When Ta<sub>4</sub>W<sub>3</sub>Sn (Im-3m) is calculated with r2SCAN+rVV10, the volume is 17 Å³/atom.

We ran r2SCAN+rVV10 on MoIrGa (F-43m) and found that its volume is 17 Å³/atom.

We ran r2SCAN meta-GGA on LaCoSn (P4/nmm) and found that its volume is 25 Å³/atom.

We ran HSE06 hybrid DFT on Ge<sub>2</sub>B<sub>2</sub>O<sub>7</sub> (C2/m) and found that its volume is 8 Å³/atom.

We ran HSE06 hybrid DFT on Tl<sub>4</sub>CdNb<sub>2</sub>O<sub>8</sub> (P-4) and found that its volume is 25 Å³/atom.

When ScIr2Al (Fm-3m) is calculated with DFT (PBEsol), the volume is 15 Å³/atom.

When LiBe<sub>2</sub>BS<sub>4</sub> (I-4) is calculated with r2SCAN meta-GGA, the volume is 14 Å³/atom.

We ran HSEsol on Cu<sub>2</sub>B<sub>2</sub>Se<sub>3</sub>S (Pmn2<sub>1</sub>) and found that its volume is 16 Å³/atom.

When AgCuZn<sub>2</sub>Au<sub>2</sub>Si<sub>2</sub>Te<sub>8</sub> (P-4) is calculated with r2SCAN meta-GGA, the volume is 29 Å³/atom.

When AsTe<sub>2</sub> (P2<sub>1</sub>/c) is calculated with r2SCAN+D4, the volume is 32 Å³/atom.

We ran r2SCAN+D4 on TaW<sub>4</sub>H (Cmcm) and found that its volume is 14 Å³/atom.

When Mg<sub>2</sub>Zn<sub>5</sub>Al<sub>2</sub>O<sub>14</sub>H<sub>14</sub>Br<sub>4</sub>Cl<sub>2</sub>F<sub>4</sub> (P-1) is calculated with r2SCAN+rVV10, the volume is 12 Å³/atom.

When LiNiPdSb (P4/nmm) is calculated with r2SCAN meta-GGA, the volume is 14 Å³/atom.

When GeS2 (P21/c) is calculated with HSE06+D3, the volume is 23 Å³/atom. When GeS2 (I-42d) is measured, the volume is 22.88 Å³/atom (diffraction).

When CrGeMoO<sub>6</sub> (P4<sub>2</sub>nm) is calculated with r2SCAN+U, the volume is 10 Å³/atom.

When Fe3Ir (Fm-3m) is calculated with r2SCAN meta-GGA, the volume is 13 Å³/atom.

We ran r2SCAN meta-GGA on MoO<sub>3</sub> (P2/c) and found that its volume is 14 Å³/atom. Experimentally, MoO3 (Pnma) has a volume of 12.68 Å³/atom (293 K, diffraction).

When K<sub>2</sub>Ge<sub>2</sub>TaNbO<sub>10</sub> (P-1) is calculated with r2SCAN meta-GGA, the volume is 13 Å³/atom.

When NH<sub>4</sub>Ga<sub>4</sub>F<sub>12</sub> (I-43m) is calculated with r2SCAN meta-GGA, the volume is 11 Å³/atom.

We ran DFT (PBEsol) on Sc<sub>2</sub>Ti<sub>2</sub>ReIn (P4/mmm) and found that its volume is 19 Å³/atom.

We ran r2SCAN+rVV10 on AgAlTe<sub>2</sub> (P-4m2) and found that its volume is 30 Å³/atom. Measurements on AgAlTe2 (I-42d) find a volume of 29.31 Å³/atom (diffraction).

We ran HSE06 hybrid DFT on Hf<sub>7</sub>Sn<sub>3</sub>O<sub>20</sub> (P2/c) and found that its volume is 12 Å³/atom.

We ran r2SCAN meta-GGA on Ca<sub>2</sub>GaON (P4/nmm) and found that its volume is 15 Å³/atom.

When TiPtGa (P6<sub>3</sub>/mmc) is calculated with r2SCAN meta-GGA, the volume is 15 Å³/atom.

We ran DFT-LDA on Lu2AgSi3 (Imm2) and found that its volume is 18 Å³/atom.

When SnSe (Cmc2<sub>1</sub>) is calculated with HSE06 hybrid DFT, the volume is 28 Å³/atom. In experiments on SnSe (Fm-3m), the volume is 27.27 Å³/atom (diffraction).

When Ir<sub>5</sub>Si<sub>3</sub> (R-3m) is calculated with r2SCAN meta-GGA, the volume is 14 Å³/atom.

When orthorhombic CdP<sub>2</sub> is calculated with r2SCANh, the volume is 23 Å³/atom. In experiments on it, the volume is 23.07 Å³/atom (diffraction).

When RuOCl4 (I4) is calculated with optB86b-vdW, the volume is 24 Å³/atom.

We ran DFT (PBEsol) on Sc2Hg2O (Fd-3m) and found that its volume is 19 Å³/atom.

When Tl<sub>2</sub>GaSn(AsO<sub>4</sub>)<sub>3</sub> (P2<sub>1</sub>3) is calculated with r2SCAN meta-GGA, the volume is 14 Å³/atom.

We ran DFT-LDA on half-Heusler TiNiSb and found that its volume is 16 Å³/atom. In the lab, it shows a volume of 16.87 Å³/atom (diffraction).